crystal  space group  functional  result  lab value
CoPd2Se2  Ibam, No. 72  r2SCAN meta-GGA  bulk modulus B_0 109 GPa  -
boron trifluoride  P212121, No. 19  r2SCAN+rVV10  mean atomic volume 12.0 Å³/atom  BF3 (P-1): volume 14.54 Å³/atom (diffraction)
periclase (magnesium oxide)  -  r2SCAN+rVV10  mean atomic volume 9.2 Å³/atom  volume 9.34 Å³/atom (diffraction)
ScCrF5  Pnma, No. 62  r2SCAN+U  mean atomic volume 14.7 Å³/atom  -
Lu4O5  I212121, No. 24  r2SCAN meta-GGA  formation energy -3.52 eV/atom  -
Ca3SnO4  P21/m  r2SCAN meta-GGA  calculated E_gap 2.59 eV  -
Co2NiPt  Cmcm, No. 63  r2SCAN meta-GGA  mean atomic volume 12.0 Å³/atom  -
Ba3Zn3Bi4  P63mc, No. 186  r2SCAN meta-GGA  mean atomic volume 35.2 Å³/atom  -
MgCoSnS3  Pnma  r2SCAN meta-GGA  mean atomic volume 22.2 Å³/atom  -
CaBe5P4  R3m, No. 160  HSE06 hybrid DFT  calculated E_gap 0.46 eV  -
Cr3C2  Cmcm  r2SCAN meta-GGA  ρ_calc 6.54 g/cc; cohesive energy 5.12 eV/atom; density of states at the Fermi level 0.395 per eV per atom  Cr3C2 (orthorhombic, Pnma): density 6.68 g/cm³ (theoretical density), cohesive energy 5.67 eV per atom (atomization energy from thermochemical data at 298 K)
Y2Pt3Si  P21/c, No. 14  r2SCAN meta-GGA  calculated E_gap 0.00 eV  -